Calculated properties

DFT-PBEsol run on PbCaHfSnO₆ (F-43m) finished: energy of formation = -2.43 eV per atom
DFT (LDA) run on PdFePt₂Ni₄ (Pmmm) finished: volume = 12.0 Å³ per atom
MACE-MPA-0+D3(BJ) (machine-learned potential) run on LuAlO3 (C2/m) finished: volume = 11.2 Å³ per atom
DFT-PBEsol run on TlI, sheet, +1.5% biaxial strain in its plane finished: ionization potential = 5.26 eV
DFT-PBEsol run on KH₂PO₃Te (Cm), uniaxial strain ∥ [010]: -1.2% (remark: doubtful) finished: hole mass (harmonic mean over directions) = 1.771 m_e
DFT (LDA) run on SnO₂ (tin(IV) oxide), sheet finished: electron affinity = 5.85 eV
DFT-PBE run on AlBN2 (P3m1) (remark: without LO-TO splitting) finished: top optical phonon = 1015 cm⁻¹
DFT-PBE run on PdNi₂ (Immm) finished: density = 9.899 g/cm³, mean distance to the nearest neighbour = 2.550 Å, lattice constant a = 2.652 Å, lattice constant b = 3.572 Å, lattice constant c = 7.927 Å, mean distance from the Pd site to its 12 nearest neighbours = 2.617 Å
TPSS run on In₅AlP₆ (Immm) (remark: doubtful: it includes the strain energy of another functional's geometry) finished: energy of formation = 0.17 eV per atom
LDA (VWN) run on CoPd (R-3m) finished: net moment = 1.09 μB per atom [experimental value: CoPd (alloy, Fm-3m): saturation moment per atom = 1.165 μB (magnetic induction)]
r²SCAN+D3(BJ) run on W₂MoS₆ (P3m1), ε_biax = +1.5% in the (0001) plane finished: energy relative to the unstrained cell = 7.445 meV/atom, mean in-plane stress, positive in tension = 4.342 GPa
DFT-PBE run on Hf₂NbTi₃C₆ (C2/m), ε_biax = -3.6% in the (001) plane finished: density of states within about 0.4 eV of the Fermi level = 0.209 states/eV per atom, energy relative to the unstrained cell = 60.68 meV/atom, mean in-plane stress, positive in tension = -25.26 GPa
DFT-PBEsol run on K₃ClBr₂ (P-6m2), ordering with P-6m2 symmetry, 38% of pairs unlike finished: lattice constant a = 4.429 Å, lattice constant c = 11.88 Å, density = 2.570 g/cm³, mean distance to the nearest neighbour = 3.216 Å
DFT (LDA) run on A7 elemental antimony, input structure in space group R-3m (remark: doubtful) finished: density of states within about 0.4 eV of the Fermi level = 0.204 states/eV per atom
DFT-PBEsol run on MgZnSe₂ (R3m) finished: hole mass (harmonic mean over directions) = 0.305 m_e
EAM (force field) run on FeCo₂Ni (P4/mmm) finished: volume = 11.2 Å³ per atom
DFT-PBE run on Ba₂Bi (I4/mmm), ε_biax = -1% in the (001) plane finished: density of states within about 0.2 eV of the Fermi level = 0.629 states/eV per atom, energy relative to the unstrained cell = 1.236 meV/atom, mean in-plane stress, positive in tension = -0.397 GPa
DFT-PBE run on L12 Pd₃Au (remark: doubtful) finished: mean Fermi velocity = 2.461 10⁵ m/s
DFT-PBE run on HfZrSi₄ (Amm2) finished: volume = 16.6 Å³ per atom
DFT-r2SCAN run on half-Heusler YNiBi finished: lowest optical phonon at the zone centre (negative if imaginary) = 148.0 cm⁻¹
PBE+D3 run on Mg₂SnSe₆O, sheet (remark: doubtful) finished: electron affinity = 4.51 eV
DFT-r2SCAN run on CuAu-type copper indium selenide finished: volume = 24.6 Å³ per atom [experimental value: CuInSe2 (I-42d): volume = 24.24 Å³/atom (diffraction)]
DFT-PBEsol run on MnBi₂Se₄, sheet finished: electron affinity = 4.59 eV
DFT-r2SCAN run on Mg₃SnSe₂Te₂ (Pmmm), uniaxial strain ∥ [001]: +2.25% finished: density of states within about 0.2 eV of the Fermi level = 0.044 states/eV per atom, energy relative to the unstrained cell = 3.363 meV/atom, uniaxial stress, positive in tension = 1.885 GPa
rVV10 run on SbBN₂ (P-6m2), using the AlBN₂ cell parameters (remark: without LO-TO splitting) finished: top optical phonon = 1560 cm⁻¹
DFT-PBE run on AgAlTe₂ (silver aluminum ditelluride) (I-42d), +2.25% equibiaxial strain in (001), other strain components zero (remark: without LO-TO splitting) finished: top optical phonon = 286 cm⁻¹
Stillinger-Weber (force field) run on CdZnSSe (P3m1) finished: lowest optical phonon at the zone centre (negative if imaginary) = 56.64 cm⁻¹
DFT-PBE run on PtSi2C2Sn (Imm2), +2% uniaxial strain along [100] finished: lattice constant a = 3.136 Å, lattice constant b = 3.221 Å, lattice constant c = 17.29 Å, density = 7.491 g/cm³, mean distance to the nearest neighbour = 2.021 Å, shortest distance from Pt to its first shell of neighbours = 2.390 Å
HSE06+D3(BJ) run on 2H-copper(I) gallium oxide, ε_biax = +1.6% in the (0001) plane finished: theoretical smallest direct gap = 3.418 eV [experimental value: unstrained CuGaO2 (Pna21): band gap = 1.47 eV (powder, diffuse reflectance absorption edge)]
PBE+D3(BJ) run on Bi2S3 (R-3m) finished: volume = 25.4 Å³ per atom [experimental value: Bi2S3 (Pnma): volume = 25.11 Å³/atom (diffraction)]
DFT-PBEsol run on EuGaAl₃ (I-4m2), ε_biax = +2% in the (001) plane finished: volume = 20.8 Å³ per atom
DFT-PBE run on CdZn₃S₂Se₂ (Cmm2), +2.4% equibiaxial strain in (100), other strain components zero finished: mean electron mass = 0.10 electron masses